According to DFT-r2SCAN, monoclinic K₃AlO₃ [C2/m, no. 12] has a ΔHf of -2.17 eV/atom.

According to DFT-r2SCAN, the (531̄) surface of monoclinic V₇W₂Mo₂ [C2/m, no. 12] has a surface energy of 3.06 J m⁻².

According to DFT-r2SCAN, rhombohedral Gd₃YO₆ [R3̄, no. 148] (remark: not an altermagnet) has a current spin polarization along the optimal direction of 0.00 %, a largest altermagnetic splitting between spin-up and spin-down bands of 0.00 eV and an average AM spin splitting of 0.000 eV.

According to DFT-r2SCAN, fluorite-type PtIn₂ has a net spin moment of 0.00 μ_B/atom.

According to r2SCAN+U, orthorhombic Ba₄FeNbO₈ [Cmmm, no. 65] has a bulk modulus of 110 GPa.

At the DFT-HSE06 level, orthorhombic BaB₄S₇ [Pmn2₁, no. 31] shows a ΔHf of -0.83 eV/atom.

According to Boltzmann equation in r2SCAN, cubic ThPd₃ [Pm3̄m, no. 221] (temperature: 300) (remark: without scattering by electrons; metallic, and in good metals electrons carry most of the heat; the lattice part leaves out scattering by electrons, so may be too high) has a κl,avg (300 K, phonon BTE, r2SCAN) of 4.61 W m-1 K-1, a lattice thermal conductivity along the least conductive direction at 300 K (BTE, r2SCAN) of 4.61 W m-1 K-1 and an anisotropy factor κ_lat(max)/κ_lat(min) at T = 300 K from the BTE with the r2SCAN meta-GGA of 1.00.

According to DFT-r2SCAN, monoclinic GdNi₂B₂ [C2/c, no. 15] has a ΔHf of -0.55 eV/atom.

According to DFT-r2SCAN, TaTc [Pm-3m] has a bulk modulus of 274 GPa.

At the DFT-r2SCAN level, the (221) surface of GdGaSn2 [P4/mmm] shows a surface energy of 0.71 J m⁻².

At the the RPA on formation and cohesion (on r2SCAN's orbitals) level, rhombohedral Ti₂Ni₂Be₁₅ [R3̄m, no. 166] (remark: from hcp Ti) shows a RPA formation energy of -0.24 eV/atom.

According to DFT-r2SCAN, the (011̄5) surface of rhombohedral Mn₂FeTaO₆ [R3, no. 146] (remark: may be polar) has a surface energy of 1.22 J m⁻².

At the AFQMC on cohesion (against r2SCAN+rVV10) level, zinc-blende InAs [F-43m] shows an auxiliary-field quantum Monte Carlo correction to the cohesive energy of -0.10 eV/atom.

At the DFT-r2SCAN level, La2RuN3 [Immm] shows a density of 7.50 g/cm³, a decomposition energy (negative if stable) of -31 meV per atom, an energy of cohesion of 5.86 eV/atom and a DOS at the Fermi level of 0.03 per eV per atom.

According to r2SCAN+rVV10, the (010) surface of monoclinic ZnSnSbP [Cc, no. 9] has a surface energy of 0.75 J m⁻².

According to r2SCAN+rVV10, orthorhombic SrYScTe₄ [Pnma, no. 62] has a shear modulus μ of 24 GPa and a Young's modulus E of 61 GPa.

According to DFT-r2SCAN, triclinic Ca₂TiSnGe₂O₁₀ [P1̄, no. 2] has a net spin moment of 0.00 μ_B/atom.

According to AFQMC on cohesion (with the RPA's size correction), orthorhombic NaAlO₂ [Pna2₁, no. 33] has an E_coh (AFQMC) of 5.41 eV/atom and a correlation share of E_coh of 29 %.

Measurements on MnSeO3 (Pnma) find an ordered moment of 4.64 μB (perovskite, for Mn, 2.6 K, neutron powder diffraction). At the r2SCAN+U level, orthorhombic MnSeO₃ [Pnma, no. 62] shows a highest magnetic moment on any atom of 4.27 μB, a magnetisation μ0M of 0.00 T and an energy of the lowest non-ferromagnetic order relative to the ferromagnetic state of -14 meV per magnetic atom.

In the lab, As4Se4 (amorphous) shows a Young's modulus of 12.96 GPa. According to DFT-r2SCAN, As4Se4 [P21/c] has a shear modulus μ of 5 GPa and a Young's modulus E of 12 GPa.

At the DFT-HSE06 level, monoclinic Sc₂Se₂S [C2/m, no. 12] shows a theoretical minimum direct band gap of 2.33 eV.

According to r2SCAN+U, Cs3Mn3V4O16 [P-1] has an energy of bipolar splitting of 0.00 eV.

At the DFT-r2SCAN level, Li3SrPd [I4mm] shows a net spin moment of 0.00 μ_B/atom.

At the DFT-r2SCAN level, CeFe4B4 [P42/n] shows a ΔHf of -0.31 eV/atom.

At the r2SCAN+rVV10 level, the (001) surface of orthorhombic GaAsSe [Pnma, no. 62] shows a surface energy of 0.16 J m⁻².

According to DFT-r2SCAN, rhombohedral Zr₃Fe₈Cu [R3m, no. 160] has a highest magnetic moment on any atom of 2.52 μB, a magnetisation μ0M of 1.05 T, an absolute DOS spin polarization at EF of 30 % and an energy of the lowest non-ferromagnetic order relative to the ferromagnetic state of 28 meV per magnetic atom.

According to mBJ, Sr2CeNb2N6 [I4/mmm] has a theoretical mBJ band gap of 1.05 eV.

At the DFT-r2SCAN level, cubic FeRh₁₀B₃ [Fm3̄m, no. 225] shows a shear modulus μ of 78 GPa and a Young's modulus E of 212 GPa.

According to DFT-HSE06, CuBeGaSe3 [Cm] has a theoretical minimum direct band gap of 1.85 eV and a theoretical band gap in the presence of spin-orbit coupling of 1.83 eV.

Measurements on Na3PS4 (P-421c) find a volume of 21.44 Å³/atom (300 K, diffraction). At the r2SCAN+rVV10 level, tetragonal Na₃PS₄ [P4̄2₁c, no. 114] shows a cell volume per atom of 20.8 Å3/atom.

According to DFT-r2SCAN, tetragonal Y₂FeAl₄Ge₂ [I4/mmm, no. 139] has a highest magnetic moment on any atom of 1.18 μB, a magnetisation μ0M of 0.00 T, an absolute DOS spin polarization at EF of 0.00 % and an energy of the lowest non-ferromagnetic order relative to the ferromagnetic state of -48 meV per magnetic atom.

According to DFT-r2SCAN, the (310) surface of Fe3NiN [Pm-3m] has a workfunction of 4.16 eV.